At the PBEsol level, rock-salt SrO shows a shear modulus (Hill average) of 59.45 GPa, a Young's modulus (Hill average) of 147.2 GPa, an elastic constant C11 of 185.4 GPa, an elastic constant C12 of 47.92 GPa and an elastic constant C44 of 53.95 GPa. In the lab, it shows a shear modulus of 59 GPa (cubic, polycrystal, 293 K), a Young's modulus of 142.3 GPa (300 K, Hill average of single-crystal elastic constants), a C11 of 170 GPa (rocksalt), a C12 of 43.5 GPa (cubic, single crystal, 300 K) and a C44 of 59 GPa (cubic, single crystal, 300 K).
According to PBEsol, zinc-blende BeTe has a shear modulus (Hill average) of 41.48 GPa, a Young's modulus (Hill average) of 101.4 GPa, an elastic constant C11 of 100.8 GPa, an elastic constant C12 of 40.89 GPa and an elastic constant C44 of 51.57 GPa. In the lab, BeTe (F-43m) shows a C11 of 89 GPa (film, Raman frequencies of folded acoustic phonons).
According to PET-OMAD-S (machine-learned potential), AgAl [P-3m1] has a shear modulus (Hill average) of 19.38 GPa, a Young's modulus (Hill average) of 54.58 GPa, an elastic constant C11 of 133.5 GPa, an elastic constant C12 of 79.76 GPa, an elastic constant C13 of 77.87 GPa and an elastic constant C33 of 157.8 GPa.
At the PET-MAD-S 1.6 (machine-learned potential) level, HfSiC2 [P3m1] shows a shear modulus (Hill average) of 85.54 GPa, a Young's modulus (Hill average) of 219.4 GPa, an elastic constant C11 of 292.7 GPa, an elastic constant C12 of 102.0 GPa, an elastic constant C13 of 112.7 GPa and an elastic constant C33 of 274.2 GPa.
According to PBEsol, rutile GeO2 [P4_2/mnm] (+1.5% (001) biaxial strain) has a shear modulus (Hill average) of 126.5 GPa, a Young's modulus (Hill average) of 313.1 GPa, an elastic constant C11 of 252.0 GPa, an elastic constant C12 of 129.5 GPa and an elastic constant C13 of 149.3 GPa. In the lab, unstrained GeO2 (P42/mnm) shows a C13 of 187.4 GPa (single crystal, ultrasonics). In the lab, unstrained GeO2 (rutile structure, P42/mnm) shows a shear modulus of 150.8 GPa (298 K, isotropic average), a C11 of 337.2 GPa (298 K) and a C12 of 188.2 GPa (298 K). In the lab, unstrained GeO2 (tetragonal, P42/mnm) shows a Young's modulus of 378 GPa (isotropic average).
At the LDA level, NaCl-type KI shows a shear modulus (Hill average) of 7.40 GPa, a Young's modulus (Hill average) of 19.25 GPa, an elastic constant C11 of 40.90 GPa, an elastic constant C12 of 3.83 GPa, an elastic constant C44 of 3.55 GPa and a Poisson's ratio (Hill average) of 0.302. Measurements on KI (Fm-3m) find a shear modulus of 6 GPa, a Young's modulus of 14 GPa, a C11 of 27.5 GPa (single crystal, 300 K), a C12 of 4.5 GPa (ultrasonic pulse technique), a C44 of 3.7 GPa (cubic, single crystal, 298 K) and a Poisson's ratio of 0.282 (298 K, adiabatic, Hill average of single-crystal elastic constants, ultrasonic).
According to PET-OMAD-S (machine-learned potential), matlockite-type BaFCl [P4/nmm] (under 6 GPa pressure) has a shear modulus (Hill average) of 24.15 GPa, a Young's modulus (Hill average) of 65.37 GPa, an elastic constant C11 of 104.6 GPa, an elastic constant C12 of 55.50 GPa, an elastic constant C13 of 62.40 GPa and an elastic constant C33 of 100.8 GPa. In experiments on BaFCl (P4/nmm) at ambient pressure, the C11 is 71.9 GPa (sound velocities), the C12 is 28.2 GPa (sound velocities), the C13 is 31.9 GPa (sound velocities) and the C33 is 65.6 GPa (sound velocities).
At the PBE level, Li8SeS3 [Pm-3m] shows a shear modulus (Hill average) of 30.85 GPa, a Young's modulus (Hill average) of 73.15 GPa, a highest zone-centre vibration of the computed cell of 498.7 cm⁻¹, an energy of mixing from Li2S and Li2Se in the Fm-3m structure of 5.286 meV/atom, a Poisson's ratio (Hill average) of 0.186 and a longitudinal speed of sound in a polycrystal of 6.362 km/s.
According to SevenNet-l3i5 (machine-learned potential), Ti2HfCN2 [I4mm] has a shear modulus (Hill average) of 149.1 GPa, a Young's modulus (Hill average) of 374.7 GPa, an elastic constant C11 of 474.0 GPa, an elastic constant C12 of 178.9 GPa, an elastic constant C13 of 144.5 GPa and an elastic constant C33 of 432.7 GPa.
According to PET-OMat-S (machine-learned potential), ScGa2AlN4 [P-4m2] has a shear modulus (Hill average) of 77.41 GPa, a Young's modulus (Hill average) of 200.4 GPa, an elastic constant C11 of 313.7 GPa, an elastic constant C12 of 49.47 GPa, an elastic constant C13 of 124.3 GPa and an elastic constant C33 of 236.8 GPa.
According to PET-OMAD-S (machine-learned potential), AlBNSb [R3m] has a shear modulus (Hill average) of 68.08 GPa, a Young's modulus (Hill average) of 172.4 GPa, an elastic constant C11 of 250.2 GPa, an elastic constant C12 of 76.94 GPa, an elastic constant C13 of 46.55 GPa and an elastic constant C33 of 264.3 GPa.
At the PET-MAD-S 1.6 (machine-learned potential) level, TiWN [P4/nmm] shows a shear modulus (Hill average) of 101.1 GPa, a Young's modulus (Hill average) of 262.7 GPa, an elastic constant C11 of 378.7 GPa, an elastic constant C12 of 238.8 GPa, an elastic constant C13 of 148.1 GPa and an elastic constant C33 of 237.6 GPa.
At the PET-MAD-S 1.6 (machine-learned potential) level, Ta2MoN3 [P-6m2] shows a shear modulus (Hill average) of 166.8 GPa, a Young's modulus (Hill average) of 414.7 GPa, an elastic constant C11 of 518.4 GPa, an elastic constant C12 of 166.7 GPa, an elastic constant C13 of 110.9 GPa and an elastic constant C33 of 610.7 GPa.
At the PBEsol level, face-centered cubic Pd shows a shear modulus (Hill average) of 51.29 GPa, a Young's modulus (Hill average) of 142.0 GPa, an elastic constant C11 of 243.3 GPa, an elastic constant C12 of 186.1 GPa, an elastic constant C44 of 75.82 GPa and a Poisson's ratio (Hill average) of 0.385. Measurements on it find a shear modulus of 44 GPa (fcc), a Young's modulus of 113 GPa (fcc), a C11 of 226.2 GPa (280 K), a C12 of 176.1 GPa (0 K, low-temperature limit), a C44 of 72 GPa (cubic, single crystal, 298 K, adiabatic) and a Poisson's ratio of 0.394 (fcc).
According to PET-OMAD-S (machine-learned potential), Hg2SeTe [R3m] has a shear modulus (Hill average) of 12.30 GPa, a Young's modulus (Hill average) of 33.79 GPa, an elastic constant C11 of 65.81 GPa, an elastic constant C12 of 35.04 GPa, an elastic constant C13 of 30.99 GPa and an elastic constant C33 of 73.75 GPa.
According to PBEsol, ZrSiS [P4/nmm] has a shear modulus (Hill average) of 95.68 GPa, a Young's modulus (Hill average) of 234.0 GPa, an elastic constant C11 of 268.7 GPa, an elastic constant C12 of 85.11 GPa, an elastic constant C13 of 81.78 GPa and an elastic constant C33 of 234.1 GPa.
At the EAM (force field) level, fcc Cu shows a shear modulus (Hill average) of 47.95 GPa, a Young's modulus (Hill average) of 128.9 GPa, an elastic constant C11 of 170.0 GPa, an elastic constant C12 of 121.8 GPa, an elastic constant C44 of 75.80 GPa and a Poisson's ratio (Hill average) of 0.344. As measured, it has a shear modulus of 46 GPa (99.90% pure), a Young's modulus of 124 GPa (bulk), a C11 of 168 GPa (fcc, single crystal), a C12 of 121.4 GPa (A1, single crystal, 298 K, adiabatic), a C44 of 75.4 GPa (cubic, single crystal, 298 K) and a Poisson's ratio of 0.33 (polycrystal, cast).
At the PBEsol level, rock-salt SnSe [Fm-3m] shows a shear modulus (Hill average) of 29.66 GPa, a Young's modulus (Hill average) of 75.57 GPa, an elastic constant C11 of 146.0 GPa, an elastic constant C12 of 10.63 GPa, an elastic constant C44 of 15.79 GPa and a Poisson's ratio (Hill average) of 0.274. Experiment gives SnSe (Pnma) a Poisson's ratio of 0.37 (ultrasonic pulse echo). Experiment gives SnSe (α, Pnma) a shear modulus of 16 GPa and a Young's modulus of 39 GPa.
According to PET-OMAD-S (machine-learned potential), Cd2TeS [P-4m2] has a shear modulus (Hill average) of 14.48 GPa, a Young's modulus (Hill average) of 39.49 GPa, a highest zone-centre vibration of the computed cell of 252.3 cm⁻¹, an energy of mixing from CdTe and CdS in the F-43m structure of 35.32 meV/atom, a Poisson's ratio (Hill average) of 0.363 and a longitudinal speed of sound in a polycrystal of 3.515 km/s.
According to PBEsol, RbYS2 [R-3m] has a shear modulus (Hill average) of 28.83 GPa, a Young's modulus (Hill average) of 71.66 GPa, an elastic constant C11 of 90.34 GPa, an elastic constant C12 of 24.93 GPa and an elastic constant C13 of 26.20 GPa.
According to PBEsol, In3GaAs4 [P-4m2] has a shear modulus (Hill average) of 28.57 GPa, a Young's modulus (Hill average) of 73.68 GPa, an elastic constant C11 of 101.0 GPa, an elastic constant C12 of 28.00 GPa, an elastic constant C13 of 45.68 GPa and an elastic constant C33 of 84.38 GPa.
At the PET-OMAD-S (machine-learned potential) level, MgSr [Pm-3m] shows a shear modulus (Hill average) of 11.81 GPa, a Young's modulus (Hill average) of 29.57 GPa, an elastic constant C11 of 27.48 GPa, an elastic constant C12 of 16.03 GPa, an elastic constant C44 of 19.10 GPa and a Poisson's ratio (Hill average) of 0.252.
At the PET-OMAD-S (machine-learned potential) level, NaZn2 [Fd-3m] shows a shear modulus (Hill average) of 22.43 GPa, a Young's modulus (Hill average) of 56.67 GPa, an elastic constant C11 of 66.24 GPa, an elastic constant C12 of 26.67 GPa, an elastic constant C44 of 24.40 GPa and a Poisson's ratio (Hill average) of 0.263.
According to LDA, InGa3Sb4 [P-43m] has a shear modulus (Hill average) of 28.92 GPa, a Young's modulus (Hill average) of 73.61 GPa, a highest zone-centre vibration of the computed cell of 216.8 cm⁻¹, an energy of mixing from GaSb and InSb in the F-43m structure of 12.11 meV/atom, a Poisson's ratio (Hill average) of 0.272 and a Vickers hardness (empirical estimate) of 4.367 GPa.
At the PBEsol level, AlInN2 [Cm] shows a shear modulus (Hill average) of 78.58 GPa, a Young's modulus (Hill average) of 203.4 GPa, a highest zone-centre vibration of the computed cell of 698.5 cm⁻¹, an energy of mixing from InN and AlN in the P63mc structure of 74.91 meV/atom, a Poisson's ratio (Hill average) of 0.294 and a Vickers hardness (empirical estimate) of 11.87 GPa.
According to PET-OMAD-S (machine-learned potential), HfZrN2 [P-6m2] has a shear modulus (Hill average) of 149.3 GPa, a Young's modulus (Hill average) of 369.9 GPa, an elastic constant C11 of 444.9 GPa, an elastic constant C12 of 148.9 GPa, an elastic constant C13 of 119.5 GPa and an elastic constant C33 of 458.2 GPa.
According to PET-OMAD-S (machine-learned potential), ZrTi3C4 [Pm-3m] has a shear modulus (Hill average) of 142.8 GPa, a Young's modulus (Hill average) of 354.5 GPa, a highest zone-centre vibration of the computed cell of 665.4 cm⁻¹, an energy of mixing from ZrC and TiC in the Fm-3m structure of 81.65 meV/atom, a Poisson's ratio (Hill average) of 0.241 and a longitudinal speed of sound in a polycrystal of 8.747 km/s.
According to PBEsol, K3AuO [Pm-3m] has a shear modulus (Hill average) of 12.66 GPa, a Young's modulus (Hill average) of 31.73 GPa, an elastic constant C11 of 46.78 GPa, an elastic constant C12 of 8.67 GPa and an elastic constant C44 of 9.58 GPa.
According to PET-OMAD-S (machine-learned potential), GaBP2 [R3m] has a shear modulus (Hill average) of 64.82 GPa, a Young's modulus (Hill average) of 162.2 GPa, an elastic constant C11 of 190.5 GPa, an elastic constant C12 of 60.87 GPa, an elastic constant C13 of 56.84 GPa and an elastic constant C33 of 253.2 GPa.
At the PBEsol level, Rb2PtC2 [P-3m1] shows a shear modulus (Hill average) of 17.88 GPa, a Young's modulus (Hill average) of 46.71 GPa, an elastic constant C11 of 38.21 GPa, an elastic constant C12 of 18.37 GPa and an elastic constant C13 of 9.88 GPa.
According to PET-OMAD-S (machine-learned potential), NaTiS2 [R-3m] has a shear modulus (Hill average) of 39.00 GPa, a Young's modulus (Hill average) of 97.13 GPa, an elastic constant C11 of 125.0 GPa, an elastic constant C12 of 31.07 GPa, an elastic constant C13 of 39.39 GPa and an elastic constant C33 of 103.1 GPa.
At the PBEsol level, YAlGe [I41md] shows a shear modulus (Hill average) of 50.92 GPa, a Young's modulus (Hill average) of 127.6 GPa, an elastic constant C11 of 126.5 GPa, an elastic constant C12 of 59.09 GPa, an elastic constant C13 of 60.93 GPa and an elastic constant C33 of 167.5 GPa.